How well do first-principles methods describe YCoIn5 (P4/mmm)?

Lattice constant c
- expt.: 7.433 Å
- calculated, r2SCAN meta-GGA: 7.454 Å

Lattice constant a
- expt.: 4.551 Å
- calculated, r2SCAN meta-GGA: 4.546 Å